Computed values

| formula | symmetry | system | method | remark | result | experimental value |
|---|---|---|---|---|---|---|
| Gd2PrRu | Pnma | - | PBE+U | - | a-axis lattice constant 7.390 angstrom; cell parameter along the b axis 9.566 angstrom; lattice parameter c 6.458 angstrom | - |
| Ba$_2$FeTaO$_6$ | Fm-3m | - | r2SCAN+rVV10 | - | largest on-site spin moment 4.132 μB | - |
| MoS$_2$ | - | sheet, under an in-plane biaxial strain of -0.8% | HSE06 | - | electron affinity 3.90 eV | - |
| Ni$_2$AgIn$_3$ | Cmmm | - | r²SCAN | - | computed E$_g$ 0.00 eV | - |
| Mg14ZnGa | Amm2 | - | GGA-PBE | - | volume per atom 21.8 Å³ per atom | - |
| TaWO$_4$ | - | sheet | GGA-PBE | - | vacuum work function 7.11 eV | - |
| cubic double perovskite Ba$_2$YNbO$_6$ | - | (111) in-plane biaxial strain of +2%, no out-of-plane cell relaxation | GGA-PBEsol | - | lowest zone-centre optic mode frequency (negative when imaginary) -85.92 cm^-1; orientationally averaged electronic relative permittivity ε$_r$,∞ 4.867; polarization-averaged long-wavelength refractive index 2.206; extraordinary minus ordinary refractive index -0.003 | - |
| ZrWSi$_4$ | F222 | - | LDA | - | formation energy per atom -0.47 eV atom⁻¹ | - |
| Bi$_2$Te$_3$ | R-3m | - | GFN1-xTB (tight binding) | without LO-TO splitting | highest optical phonon frequency at Γ 175 cm^-1 | highest zone-centre phonon = 133 cm⁻¹ (rhombohedral, 300 K, Raman) |
| B2 RuAl | Pm-3m | - | GGA-PBE | - | electronic DOS in a window of about ±0.2 eV centered on the Fermi energy 0.813 states/eV per atom; average electron speed at the Fermi level 5.455 10⁵ m/s; G$_H$ 106.7 GPa; Hill Young's modulus E$_H$ 272.9 GPa; elastic stiffness coefficient c$_{11}$ 316.6 GPa; elastic stiffness coefficient c$_{12}$ 149.8 GPa | shear modulus = 106 GPa (polycrystal, experimental column of Table 8), Young's modulus = 267 GPa (B2) |
| InGaAlP$_3$ | Imm2 | - | GGA-PBEsol | doubtful | electron band mass 0.17 m_0 | - |
| ordered Cd$_{0.25}$Zn$_{0.75}$Se | P-43m | - | TPSS | - | computed E$_g$ 1.28 eV | Cd0.25Zn0.75Se (alloy, F-43m): band gap = 2.46 eV (film, 15 K, photoluminescence) |
| ZnGeN2 | R3m | at 5 GPa | PET-MAD-S 1.6 (machine-learned potential) | without LO-TO splitting | highest optical phonon frequency at Γ 824 cm^-1 | ZnGeN2 (Pna21) at ambient pressure: highest zone-centre phonon = 785.9 cm⁻¹ (single crystal, polarized micro-Raman) |
| 15R-ZnS | R3m | uniaxially strained by -2.4% along [11-20] | GGA-PBEsol | - | electron band mass 0.17 m_0 | unstrained ZnS (phase not stated): electron mass = 0.28 m_e (300 K) |
| ZrMoN$_2$ | P-3m1 | P-3m1-type order, 62% pairs of dissimilar atoms | SevenNet-l3i5 (machine-learned potential) | - | volume per atom 11.4 Å³ per atom | - |
| SrCaVO$_4$ | I4mm | - | LDA | - | electronic DOS in a window of about ±0.2 eV centered on the Fermi energy 0.329 states/eV per atom; spin polarization near the Fermi level 70.03 %; largest on-site spin moment 0.531 μB | - |
| HfTaSi | Pnma | - | SCAN | - | electronic DOS in a window of about ±0.4 eV centered on the Fermi energy 0.470 states/eV per atom | - |
| Li$_2$ZrN$_2$ | P-3m1 | uniaxially strained by +3% along [11-20] | PW91 | - | computed smallest direct gap 2.444 eV | - |
| HfTiGe2 | Cmmm | +2.25% biaxial strain in the (100) plane | PET-MAD-S 1.6 (machine-learned potential) | - | volume per atom 17.7 Å³ per atom | - |
| AlBN$_2$ | P-6m2 | under 2 GPa pressure | HSE06@PBE | - | computed smallest direct gap 3.623 eV | - |
| CuAlTe$_2$ | - | sheet, uniaxially strained in-plane by +3%, normal to a shortest lattice vector | PW91 | - | hole eff. mass (directional harmonic avg.) 0.401 m_0; strain energy 5.929 meV per atom | - |
| NaCuSe | P4/nmm | +2.4% biaxial strain in the (110) plane, other dimensions held | PW91 | - | computed E$_g$ 0.00 eV | - |
| Ga$_2$CS | P3m1 | - | GGA-PBE | - | electron band mass 0.15 m_0 | - |
| Au2SiP2 | Cmcm | at 1.5 GPa | r²SCAN | - | a-axis lattice constant 3.135 angstrom; cell parameter along the b axis 11.19 angstrom; lattice parameter c 11.07 angstrom; density ρ 8.282 g/cm3; mean distance to the closest neighbouring atom 2.284 angstrom; minimum distance from P to its nearest neighbors 2.145 angstrom | - |